| compound | space group | case | method | remark | result | measured |
|---|---|---|---|---|---|---|
| chalcopyrite CdSiAs2 | I-42d | - | DFT-r2SCAN | - | clamped-ion dielectric permittivity ε(∞) 11.38; lowest Γ-point optical vibrational wavenumber 51 cm-1; highest zone-centre vibrational frequency including the LO shift 400 cm-1 | electronic permittivity = 11.6 (in the basal plane) |
| Sc2SnTe4 | C2/m | temperature: 300, grain: 50 | DFT-r2SCAN | - | r2SCAN Boltzmann-transport lattice thermal conductivity κ<sub>l</sub> along the best-conducting direction at 300 K 2.07 W/mK; r2SCAN-BTE orientationally averaged lattice thermal conductivity at 300 K in the isotopically pure limit 1.56 W/mK; four-phonon (4ph) share of scattering among the phonons responsible for heat transport at 300 K from the Peierls–Boltzmann equation in r2SCAN 11.1 %; phonon mean free path at which the normalized cumulative κ<sub>L</sub> reaches 0.5 (BTE with r2SCAN, T = 300 K) 19.4 nm; a-axis lattice thermal conductivity at 300 K (r2SCAN, phonon BTE) 1.07 W/mK; b-axis κ<sub>l</sub> at T = 300 K obtained by solving the BTE with the r²SCAN functional 2.07 W/mK | - |
| Y5Ge2Sb2 | Cmce | - | r2SCAN, from the Fermi surface | - | average Drude plasma frequency 1.81 eV | - |
| ScCr(BO<sub>3</sub>)<sub>2</sub> | #148 | - | r2SCAN+U | the magnetic order is undecided | largest local moment 2.48 μB; saturation magnetisation μ_0M_s 0.37 T; ferromagnetic stabilization energy relative to the lowest competing magnetic order 0.0 meV per magnetic atom | - |
| AsSe2 | C2 | - | r2SCAN+D4 | - | net magnetization 0.00 μB/atom | - |
| Zr<sub>2</sub>P<sub>3</sub>S | #99 | - | r2SCAN+rVV10 | - | enthalpy of formation -1.28 eV atom⁻¹ | - |
| defect chalcopyrite zinc indium selenide | - | - | HSE06 with spin-orbit coupling where it matters, over all directions | - | CBM effective mass 0.16 mₑ | - |
| NaCd<sub>3</sub>O<sub>4</sub> | #221 | - | DFT-r2SCAN | - | shear modulus G 50 GPa; Young's modulus E 132 GPa | - |
| HgSnTeO<sub>6</sub> | #163 | - | DFT-r2SCAN | - | a-axis lattice thermal conductivity at 300 K (r2SCAN, phonon BTE) 5.26 W/mK; b-axis κ<sub>l</sub> at T = 300 K obtained by solving the BTE with the r²SCAN functional 5.26 W/mK; lattice thermal conductivity along the c axis at 300 K (BTE, r2SCAN) 3.03 W/mK; phonon mean free path at which the normalized cumulative κ<sub>L</sub> reaches 0.5 (BTE with r2SCAN, T = 300 K) 15.6 nm; r2SCAN-BTE orientationally averaged lattice thermal conductivity at 300 K in the isotopically pure limit 4.56 W/mK; four-phonon (4ph) share of scattering among the phonons responsible for heat transport at 300 K from the Peierls–Boltzmann equation in r2SCAN 9.0 % | - |
| NaSn<sub>2</sub>As<sub>2</sub> | #166 | - | r2SCAN+rVV10 | - | a-axis plasma energy ħω_p 3.06 eV; unscreened plasma frequency along b 3.06 eV; Drude plasma frequency for E ∥ c 1.97 eV; highest Drude plasma frequency along any direction 3.06 eV | - |
| LaAlGe (lanthanum aluminum germanide) | #109 | - | DFT-r2SCAN | - | volume 23.6 A^3/atom | volume = 23.23 Å³/atom (diffraction) |
| cubic antiperovskite Ba<sub>3</sub>SnO | - | - | r2SCAN+rVV10 | - | photon-energy span of the hyperbolic band 0.00 eV; chroma C* 8; lightness index L* 68.9; CIELAB a* -2; b* value 8; integrated solar absorptance A<sub>sol</sub> of an optically flat surface 62 % | - |
| Cu<sub>3</sub>TaTe<sub>3</sub>S | #160 | (11-20) face | r2SCAN+rVV10 | - | surface energy 0.71 J/m² | - |
| zinc-blende BeS | F-43m | - | Boltzmann equation in r2SCAN | - | r2SCAN BTE coherent share of κ<sub>lat</sub> at 300 K 0.00 %; ratio of κ<sub>L</sub> in the most conductive direction to that in the least conductive at 300 K (Boltzmann transport, r²SCAN) 1.00; worst-direction phonon thermal conductivity k<sub>ph</sub> at 300 K (Boltzmann transport, r2SCAN) 150.09 W/mK; mean relative phonon linewidth at 300 K (BTE, r2SCAN) 0.30 %; isotropic average of the lattice thermal conductivity at 300 K at the r2SCAN level 150.1 W/mK | - |
| SrCaLaBiO<sub>6</sub> | #4 | (112) face | DFT-r2SCAN | may be polar | surface energy 1.09 J/m² | - |
| Pr3ZrSb5 | P63/mcm | - | DFT-r2SCAN | 4f moments left out | net magnetization 0.00 μB/atom | - |